PBEsol gives Al3SbAs2 [P3m1, no. 156] (remark: doubtful) a unit-cell parameter a of 4.129 Å, a length of lattice vector c of 10.13 Å and a mean NN distance of 2.492 Å. LDA gives P on the Se site (6-fold site) in a sheet of Sb2SeTe2 (sublattice concentration 1/4) a unit-cell parameter a of 4.099 Å, a lattice parameter b of 7.107 Å, a vertical distance between the top and bottom atoms of 7.195 Å, a doped-site bond distance d_avg, averaged over the 6 nearest neighbours of 2.882 Å and a ΔA_atom/A_atom of -1.294 %. PBEsol gives a two-dimensional structure of PdTa2Se5 (palladium tantalum selenide) a unit-cell parameter a of 3.474 Å, a lattice parameter b of 15.71 Å and a vertical distance between the top and bottom atoms of 4.784 Å. r²SCAN gives F on the O site in rutile GeO2 [P42/mnm, no. 136] (sublattice concentration 1/16) a unit-cell parameter a of 4.459 Å, a length of lattice vector c of 2.917 Å, a doped-site bond distance d_avg, averaged over the 3 nearest neighbours of 2.072 Å and a relative change in volume per atom of 3.870 %. PBE+D3(BJ) predicts that Bi on the Se site (site 3 of 3) in Pt3SSe3Te2 [P3m1, no. 156] (sublattice concentration 1/12) has a unit-cell parameter a of 3.860 Å, a length of lattice vector c of 14.72 Å, a doped-site bond distance d_avg, averaged over the 3 nearest neighbours of 2.736 Å and a relative change in volume per atom of 1.615 %. PBEsol gives La substituting for Sr in tetragonal SrHfO3 [I4/mcm] (1 in 6) a unit-cell parameter a of 5.702 Å, a length of lattice vector c of 8.268 Å, a doped-site bond distance d_avg, averaged over the 8 nearest neighbours of 2.682 Å and a relative change in volume per atom of 0.016 %. PBEsol predicts that WMoC (tungsten molybdenum carbide) [P3m1, no. 156] has a unit-cell parameter a of 3.030 Å, a length of lattice vector c of 4.635 Å, a density ρ of 13.15 g/cc, a mean NN distance of 2.106 Å and a shortest nearest-neighbor distance of 2.106 Å. PBE predicts that Sn on the Ti site in TiVO3 (titanium vanadium oxide) [R3c, no. 161] (sublattice concentration 1/8) has a unit-cell parameter a of 5.061 Å, a length of lattice vector c of 14.22 Å, a doped-site bond distance d_avg, averaged over the 6 nearest neighbours of 2.100 Å and a relative change in volume per atom of 1.878 %. PBEsol predicts that Sn4Pb2Se3Te3 [P2/m, no. 10] has a unit-cell parameter a of 7.532 Å, a lattice parameter b of 4.365 Å, a length of lattice vector c of 10.72 Å, a density ρ of 7.111 g/cc, a mean NN distance of 3.040 Å and a cell angle beta (conventional cell) of 90.12 °. PBEsol gives NaBiS2 [R-3m] a unit-cell parameter a of 4.013 Å, a length of lattice vector c of 20.16 Å, a density ρ of 5.246 g/cc, a mean NN distance of 2.841 Å and a shortest nearest-neighbor distance of 2.819 Å. PBEsol predicts that F substituting for O (site 2 of 4) in PbCaTi2O6 [Pmm2] (8.33% F) (remark: doubtful: the cells may differ in a second way, such as a distortion that only some of them made, so their differences needn't come from the stated change) has a unit-cell parameter a of 3.897 Å, a lattice parameter b of 7.814 Å, a length of lattice vector c of 3.869 Å, a doped-site bond distance d_avg, averaged over the 2 nearest neighbours of 2.127 Å and a relative change in volume per atom of -6.693 %. rev-vdW-DF2 predicts that 2H-WS2 [P63/mmc] has a unit-cell parameter a of 3.170 Å and a length of lattice vector c of 12.40 Å. Measurements on WS2 (P63/mmc) find a = 3.153, c = 12.343 Å (hexagonal 2H, powder, 300 K, X-ray PDF refinement). PBE+D3(BJ) predicts that P substituting for Te in trigonal Te [P3121] (1 in 27) has a unit-cell parameter a of 4.376 Å, a length of lattice vector c of 5.700 Å, a doped-site bond distance d_avg, averaged over the 2 nearest neighbours of 2.567 Å and a relative change in volume per atom of -2.589 %. PBEsol predicts that GaAlAg2Se2Te2 [C2, no. 5] has a unit-cell parameter a of 8.637 Å, a lattice parameter b of 11.54 Å, a length of lattice vector c of 6.036 Å, a density ρ of 5.591 g/cc, a mean NN distance of 2.526 Å and a mean Al–neighbor distance (4 nearest neighbors) of 2.519 Å. PBEsol gives the Cu-Bi compound CuBi [P63/mmc, no. 194] a unit-cell parameter a of 4.351 Å and a length of lattice vector c of 5.076 Å. rVV10 gives SnMgTiTe4 [R3m] a unit-cell parameter a of 4.177 Å, a length of lattice vector c of 42.39 Å, a density ρ of 5.454 g/cc, a mean NN distance of 2.876 Å and a mean layer spacing of 14.13 Å. r²SCAN gives the Th-Al compound ThAl3 [P63/mmc, no. 194] a unit-cell parameter a of 6.541 Å and a length of lattice vector c of 4.578 Å. In the lab, it shows a = 6.5 Å (Ni3Sn type). r²SCAN gives GaAl2B3N6 [P3m1] a unit-cell parameter a of 2.861 Å and a length of lattice vector c of 14.10 Å. PBE gives HfZrCrN3 (hafnium zirconium chromium nitride) [I4mm, no. 107] a unit-cell parameter a of 3.182 Å, a length of lattice vector c of 13.32 Å, a density ρ of 8.956 g/cc, a mean NN distance of 2.133 Å and a shortest nearest-neighbor distance of 2.080 Å. PBEsol predicts that Sn substituting for In in YInAlGaO6 [R3] (1 in 4) has a unit-cell parameter a of 5.290 Å, a length of lattice vector c of 13.26 Å, a doped-site bond distance d_avg, averaged over the 6 nearest neighbours of 2.241 Å and a relative change in volume per atom of 0.335 %. PBE predicts that Ti5Te4 [I4/m] has a unit-cell parameter a of 10.21 Å and a length of lattice vector c of 3.722 Å. When it is measured, a = 10.16, c = 3.77 Å (Te4Ti5 type). PBEsol gives Mg substituting for Sn in Si2GeSn [P3m1] (25% Mg) a unit-cell parameter a of 3.917 Å, a length of lattice vector c of 6.964 Å, a doped-site bond distance d_avg, averaged over the 4 nearest neighbours of 2.562 Å and a relative change in volume per atom of -2.901 %. PBE+D3(BJ) gives Lu on the Zr site in ZrSe2 (zirconium selenide) [P-3m1, no. 164] (11.1% Lu doping, +0.75% biaxial strain in the (0001) plane) a unit-cell parameter a of 3.768 Å, a length of lattice vector c of 6.009 Å, a doped-site bond distance d_avg, averaged over the 6 nearest neighbours of 2.767 Å and a relative change in volume per atom of -0.130 %. PBEsol gives Si on the Ga site in ordered Ga0.5Al0.5 [R-3m, no. 166] (sublattice concentration 1/16) a unit-cell parameter a of 2.879 Å, a length of lattice vector c of 14.04 Å, a doped-site bond distance d_avg, averaged over the 12 nearest neighbours of 2.857 Å and a relative change in volume per atom of -0.439 %. PBE predicts that MgO [Pm-3n] has a unit-cell parameter a of 5.627 Å. PBEsol predicts that Cu substituting for Zn in ilmenite-type ZnSnO3 [R-3] (1 in 8) has a unit-cell parameter a of 5.313 Å, a length of lattice vector c of 14.03 Å, a doped-site bond distance d_avg, averaged over the 6 nearest neighbours of 2.133 Å and a relative change in volume per atom of -0.190 %. PBE predicts that Pb on the Al site in AlCuSi2N4 [I-4, no. 82] (sublattice concentration 1/4) has a unit-cell parameter a of 4.471 Å, a length of lattice vector c of 8.398 Å, a doped-site bond distance d_avg, averaged over the 4 nearest neighbours of 2.254 Å and a relative change in volume per atom of 4.704 %. r²SCAN predicts that orthorhombic CaCl2 [Pnnm, no. 58] has a unit-cell parameter a of 6.239 Å, a lattice parameter b of 6.495 Å and a length of lattice vector c of 4.158 Å. Experiment gives it a = 6.24, c = 4.2 Å (on the paper's own axes). PBE predicts that CdHgSe2 [Pmn21] has a unit-cell parameter a of 4.407 Å, a lattice parameter b of 8.807 Å and a length of lattice vector c of 6.228 Å. PBE gives ordered PtGe0.5Si0.5 [Pmc21, no. 26] a unit-cell parameter a of 3.699 Å, a lattice parameter b of 6.093 Å and a length of lattice vector c of 5.739 Å. PBE gives Al substituting for Zn (site 2 of 4) in Cd4Zn4SeTe7 [Pm] (12.5% Al) a unit-cell parameter a of 10.71 Å, a lattice parameter b of 4.515 Å, a length of lattice vector c of 10.74 Å, a doped-site bond distance d_avg, averaged over the 4 nearest neighbours of 2.713 Å and a relative change in volume per atom of 1.314 %. PBEsol gives Ga3N2P [P3m1] a unit-cell parameter a of 3.384 Å and a length of lattice vector c of 16.92 Å.